Calculated properties

formula; space group; case; theory; remark; result; observed
cubic TiC; -; (0 0 1) surface, film 8.6 angstroms in thickness; GGA-PBE; -; γ_surf 1.71 J/m²; TiC (Fm-3m): mean surface energy 1.19 J/m² (polycrystal)
Ni3In2Bi2; No. 12; (0 0 1) surface, film 10.5 angstroms in thickness; PET-OMat-S (machine-learned potential); -; γ_surf 0.49 J/m²; -
m-Li2ZrO3; -; -; r2SCAN meta-GGA; -; calculated band gap 4.45 eV; smallest direct gap 5.5 eV (powder, UV-vis diffuse reflectance)
ZrS2; No. 186; 2D sheet, 2L; GGA-PBE; -; calculated band gap 1.03 eV; bulk ZrS2 (P-3m1): band gap 1.7 eV
Co5Pd; No. 155; nickel replacing cobalt (next to 9 Co and 3 Pd), 1 out of 20; GGA-PBEsol; -; "cell parameter a 4.364 Å; cell parameter along the c axis 12.17 Å; average bond length at the dopant site (12 nearest neighbors) 2.510 Å; change in average atomic volume 0.034 %"; -
PdNiGe2; Pmn21; (100) surface, 7.0 Å film; GGA-PBE; doubtful: it includes the strain energy of another functional's geometry; γ_surf 1.32 J/m²; -
Co; Fm-3m; (110) surface, 4.9 Å film; GGA-PBE; doubtful; DOS near E_F (about ±0.2 eV) 3.496 states/eV per atom; -
FeNiSi4; R-3m; (11-20) surface, 5.7 Å film; GGA-PBE; doubtful; DOS near E_F (about ±0.2 eV) 0.520 states/eV per atom; -
ordered InTe0.5Se0.5; -; 2D sheet; GGA-PBE; -; "cell parameter a 4.234 Å; mean nearest-neighbour (NN) spacing 2.779 Å; vertical height h between the lowest and highest atoms 5.481 Å; average distance from Te to its 3 nearest neighbors 2.849 Å"; -
CdInAlO4; R3m; (11-20) surface, 6.6 Å film; PBE+D3; -; VBM depth below vacuum 6.16 eV; -
Y4P2S3; No. 215; -; GGA-PBEsol; doubtful: it includes the strain energy of another functional's geometry; ΔE_f -1.35 eV atom⁻¹; -
ordered Ta0.6Nb0.4C; No. 12; neutral tantalum-on-niobium antisite defect, 30-atom supercell; r2SCAN meta-GGA; -; DOS near E_F (about ±0.4 eV) 0.311 states/eV per atom; -
Sn3Se2S4; No. 2; 2D sheet, 1L; MACE-MPA-0+D3(BJ) (machine-learned potential); -; cleavage energy E_cl 0.37 J/m²; -
alpha-LiGaO2; -; (11-20) surface, film 4.3 angstroms in thickness; GGA-PBEsol; doubtful: it includes the strain energy of another functional's geometry; γ_surf 1.97 J/m²; -
Na3HF2; No. 12; (1 0 0) surface, film 5.0 angstroms in thickness; GGA-PBEsol; doubtful: it includes the strain energy of another functional's geometry; γ_surf 0.57 J/m²; -
ordered In0.25Al0.125Ga0.625; No. 69; -; GGA-PBE; -; "cell parameter a 6.180 Å; b-axis length 8.285 Å; cell parameter along the c axis 12.97 Å"; -
hexagonal Laves phase ZrAl2; -; silicon replacing aluminum (site 1 of 2), 1 out of 24; r2SCAN meta-GGA; -; DOS near E_F (about ±0.4 eV) 0.330 states/eV per atom; -
CeZr3O8; Amm2; In substituting for Zr (site 1 of 2), 1 in 6; GGA-PBEsol; -; "cell parameter a 3.680 Å; b-axis length 7.228 Å; cell parameter along the c axis 10.55 Å; average bond length at the dopant site (8 nearest neighbors) 2.299 Å; change in average atomic volume 1.146 %"; -
geikielite (MgTiO3); -; (0001) surface, film 13.9 angstroms in thickness; GGA-PBEsol; -; γ_surf 1.12 J/m²; -
ordered Ga0.2Al0.8P; No. 8; indium replacing aluminum (site 1 of 4), 1 out of 12; LAK; doubtful: it includes the strain energy of another functional's geometry; substitution energy 0.73 eV; -
G-phase MnAl12; -; silicon replacing aluminum, 1 out of 24; GGA-PBEsol; -; substitution energy 0.15 eV; -
In2Te3; -; 2D sheet; GGA-PBE; -; WF 5.41 eV; -
chalcopyrite AgInTe2; -; (1 1 0) surface, film 4.6 angstroms in thickness; GGA-PBEsol; -; calculated band gap 1.50 eV; bulk AgInTe2 (I-42d): band gap 0.95 eV (photoconductivity)
Al2B3As5; R3m; (11-20) surface, 7.2 Å film; GGA-PBE; -; E_vac − E_CBM 4.48 eV; -
monoclinic LiBO2; -; (0 1 0) surface, film 10.9 angstroms in thickness; LAK; -; VBM depth below vacuum 6.80 eV; -
TiCoSi; No. 189; arsenic replacing silicon (next to 6 Co and 3 Ti), 16.7% As-doped; GGA-PBEsol; -; "cell parameter a 5.988 Å; cell parameter along the c axis 3.689 Å; average bond length at the dopant site (9 nearest neighbors) 2.439 Å; change in average atomic volume 0.858 %"; -
Cu3AsSe4; I-42m; -; GGA-PBEsol; -; DOS near E_F (about ±0.4 eV) 0.392 states/eV per atom; -
ordered Sb2S1.5Te1.5; No. 1; -; PBE+D3(BJ); -; orientationally averaged effective hole mass (harmonic average) 0.215 mₑ; -
HfTaSe2Te2; No. 6; 2D sheet, 2L; PBE+D3(BJ); -; "mean nearest-neighbour (NN) spacing 2.683 Å; vertical height h between the lowest and highest atoms 9.880 Å; avg. interlayer spacing 6.399 Å"; -
rutile SnO2; -; neutral tin vacancy defect, 24-atom cell, O-rich growth conditions; GGA-PBEsol; -; ΔE_f 7.10 eV; -
Ag3SbO4; No. 218; -; revTPSS; -; cell volume per atom 15.2 Å^3/atom; -
CrGe2Se2S; No. 71; -; PET-OMat-S (machine-learned potential); -; cell volume per atom 20.7 Å^3/atom; -